DFT results

2H-WSe2
functional: r²SCAN+D3(BJ)
volume: 20.5 Å³ per atom
observed: volume 20.26 Å³/atom (diffraction)

Cr1 Li1 O2 in No. 63
functional: rigid-ion Morse (force field)
remark: doubtful
volume: 9.2 Å³ per atom
observed: Cr1 Li1 O2 (R-3m): volume 8.76 Å³/atom (diffraction)

Hf1 O4 Zr1 in No. 65
functional: DFT-r2SCAN
volume: 12.6 Å³ per atom

Hg1 O1 in No. 223
functional: DFT-r2SCAN
volume: 21.7 Å³ per atom
observed: Hg1 O1 (Imm2): volume 16.13 Å³/atom (diffraction)

Cd2 Mg1 Se3 in No. 186
functional: rSCAN
volume: 28.0 Å³ per atom

Al3 Rh2 in No. 164
functional: DFT-PBEsol
volume: 15.2 Å³ per atom

Cd6 S5 Se1 in No. 157
functional: rev-vdW-DF2
volume: 26.5 Å³ per atom

Mg1 Se5 Te2 Zn6 in No. 160
functional: DFT-PBEsol
volume: 24.5 Å³ per atom

kesterite Cu2ZnGeS4 in I-4, +3% biaxial strain in the (110) plane
functional: DFT-PBEsol
volume: 18.9 Å³ per atom

Se4 Sn1 Zn2 in No. 82, at 3 GPa
functional: MACE-MPA-0 (machine-learned potential)
volume: 24.8 Å³ per atom

SrIr3Ga2 in P6/mmm
functional: DFT-HSE06
volume: 17.7 Å³ per atom

4H-SnS2
functional: rVV10
volume: 23.7 Å³ per atom